Computed values

formula & space group & system & theory & remark & result & expt. \\
\hline
Sr$_2$CdSi (strontium cadmium silicide) & Amm2, No. 38 & - & HSE06 hybrid DFT & - & density of states within about 0.2 eV of the Fermi level 0.457 states/eV per atom; mean Fermi velocity 3.233 10⁵ m/s; shear modulus (Hill average) 21.19 GPa; Young's modulus (Hill average) 52.19 GPa; Poisson's ratio (Hill average) 0.232; longitudinal speed of sound in a polycrystal 3.862 km/s & - \\
CaHN & Pnma, No. 62 & at the lattice parameters of SrHN & GGA-PBEsol & - & static permittivity 67.3 & - \\
inverse Heusler CoFe$_2$Si & F$\bar{4}$3m, No. 216 & - & PET-OMat-S (machine-learned potential) & - & lowest optical phonon at the zone centre (negative if imaginary) 256.2 cm⁻¹ & - \\
TiRuRhMg intermetallic & F$\bar{4}$3m, No. 216 & - & HSE06 hybrid DFT & - & density of states within about 0.2 eV of the Fermi level 0.456 states/eV per atom; mean Fermi velocity 6.619 10⁵ m/s & - \\
Cu$_3$Sn intermetallic & Pm$\bar{3}$m, No. 221 & - & SevenNet-0 (machine-learned potential) & - & volume 14.5 Å³/atom & Cu3Sn (Cmcm): volume 14.27 Å³/atom (293 K, diffraction) \\
Mg$_2$ZrIn intermetallic & P4/mmm, No. 123 & - & PET-OMat-S (machine-learned potential) & - & elastic constant C44 53.98 GPa; Poisson's ratio (Hill average) 0.210; longitudinal speed of sound in a polycrystal 4.967 km/s; transverse speed of sound in a polycrystal 3.009 km/s; elastic Debye temperature 355.4 K & - \\
B2 InPd & - & +0.75% [111] uniaxial strain & GGA-PBEsol & - & lowest optical phonon at the zone centre (negative if imaginary) 138.3 cm⁻¹ & - \\
NaSr$_2$Nb$_3$O$_{10}$ (sodium strontium niobium oxide) & P4/mmm, No. 123 & - & r2SCAN meta-GGA & without LO-TO splitting & top optical phonon 944 cm-1 & - \\
CuPt-ordered GaP$_{0.5}$As$_{0.5}$ & - & +0.5% isotropic strain within the (0001) plane & r2SCAN meta-GGA & - & lattice constant a 3.948 Å; lattice constant c 19.22 Å; density 4.711 g/cm³; mean distance to the nearest neighbour 2.388 Å; shortest distance from As to its first shell of neighbours 2.431 Å; longest distance from As to its first shell of neighbours 2.452 Å & - \\
ZnMg$_3$KPAs$_2$ & Pmm2, No. 25 & - & DFT-LDA & doubtful & hole mass (harmonic mean over directions) 0.542 m_e & - \\
In2AlGaS2Te2 & Pm & - & HSE06 hybrid DFT & - & theoretical band gap 1.28 eV & - \\
Ir$_2$In$_2$B (iridium indium boride) & Immm, No. 71 & 3 GPa & r2SCAN meta-GGA & - & volume 15.7 Å³/atom & - \\
Ti$_4$Ni$_3$PtGe$_4$ (titanium nickel platinum germanide) & P$\bar{4}$3m, No. 215 & - & r2SCAN meta-GGA & - & volume 15.5 Å³/atom & - \\
zincblende cadmium oxide & - & 6 GPa & HSE06 hybrid DFT & - & theoretical smallest direct gap 1.008 eV & CdO (rocksalt, Fm-3m) at ambient pressure: smallest direct gap 2.3 eV (optical band gap) \\
MgSnPBi & I2$_1$2$_1$2$_1$, No. 24 & - & PET-OMAD-S (machine-learned potential) & - & energy of formation -0.10 eV/atom & - \\
Si$_5$CGe$_4$ & R3m, No. 160 & - & r2SCAN meta-GGA & without LO-TO splitting & top optical phonon 744 cm-1 & - \\
chalcopyrite AgAlSe2 & I-42d & - & PBEsol+D3(BJ) & - & energy of formation -0.49 eV/atom & - \\
Sc$_2$Hf$_3$N$_4$ (scandium hafnium nitride) & P$\bar{3}$m1, No. 164 & - & PET-OMAD-S (machine-learned potential) & without LO-TO splitting & top optical phonon 570 cm-1 & - \\
ZnMg$_3$Se$_2$Te$_2$ & R3m, No. 160 & at the lattice parameters of Cd$_3$ZnSe$_2$Te$_2$ & GGA-PBEsol & - & theoretical band gap 1.17 eV & - \\
Ba$_2$OsBiO$_6$ (barium osmium bismuth oxide) & R$\bar{3}$, No. 148 & - & r2SCAN+D3(BJ) & not the ground state & largest spin moment on one atom 1.624 μB & - \\
FeSi-type AlPd & - & - & SevenNet-l3i5 (machine-learned potential) & - & lowest optical phonon at the zone centre (negative if imaginary) 106.1 cm⁻¹ & - \\
Cs$_3$CuF$_6$ (cesium copper fluoride) & P$\bar{1}$, No. 2 & - & r2SCAN meta-GGA & doubtful & hole mass (harmonic mean over directions) 1.866 m_e & - \\
Zn2Ge & Fm-3m & - & GGA-PBEsol & - & bulk modulus 73 GPa & - \\
zinc cyanamide (ZnCN$_2$) & I$\bar{4}$2d, No. 122 & 6 GPa & r2SCANh & - & volume 11.8 Å³/atom & ZnCN2 (I-42d) at ambient pressure: volume 13.16 Å³/atom (293 K, diffraction) \\
Sc$_6$CoNi$_3$Zn$_2$ intermetallic & I4mm, No. 107 & +0.8% isotropic strain within the (001) plane & HSE06 hybrid DFT & - & density of states within about 0.4 eV of the Fermi level 0.492 states/eV per atom; energy relative to the unstrained cell 1.269 meV/atom; mean in-plane stress, positive in tension 1.575 GPa & - \\
Cd$_3$Al$_2$O$_6$ (cadmium aluminum oxide) & I4/mmm, No. 139 & 6 GPa & r2SCAN meta-GGA & - & volume 10.9 Å³/atom & - \\
CSi3 & P-6m2 & +2.25% biaxial strain in the (0001) plane, other dimensions held & rSCAN & - & density of states within about 0.2 eV of the Fermi level 0.109 states/eV per atom & - \\
β-zirconium monosilicide & Cmcm, No. 63 & +2.4% [010] uniaxial strain, lateral dimensions fixed & r2SCAN meta-GGA & - & mean distance to the nearest neighbour 2.604 Å; shortest distance from Zr to its first shell of neighbours 2.750 Å; longest distance from Zr to its first shell of neighbours 2.956 Å & - \\
GdTi$_2$Mn$_3$ intermetallic & P4/mmm, No. 123 & - & r2SCAN meta-GGA & not the ground state; doubtful & elastic constant C13 43.75 GPa; elastic constant C33 125.2 GPa; elastic constant C44 35.67 GPa; largest spin moment on one atom 7.123 μB; Poisson's ratio (Hill average) 0.265; longitudinal speed of sound in a polycrystal 4.162 km/s & - \\
Ti$_3$TaC$_2$N$_2$ & I4/mmm, No. 139 & - & r2SCAN meta-GGA & - & density 7.749 g/cm³; mean distance to the nearest neighbour 2.149 Å; lattice constant a 4.327 Å; lattice constant c 8.619 Å; mean distance from the Ta site to its 6 nearest neighbours 2.167 Å & - \\
Sn$_3$Mg$_2$S$_3$Se$_2$ & R$\bar{3}$m, No. 166 & - & GGA-PBEsol & - & bulk modulus 63 GPa & - \\
Cd$_2$ScZn intermetallic & F$\bar{4}$3m, No. 216 & - & r2SCAN meta-GGA & - & density of states within about 0.2 eV of the Fermi level 0.344 states/eV per atom; mean Fermi velocity 7.391 10⁵ m/s; Drude plasma energy (mean over directions) 5.263 eV; resistivity times mean free path, ρλ (mean over directions) 13.98 10⁻¹⁶ Ω m² & - \\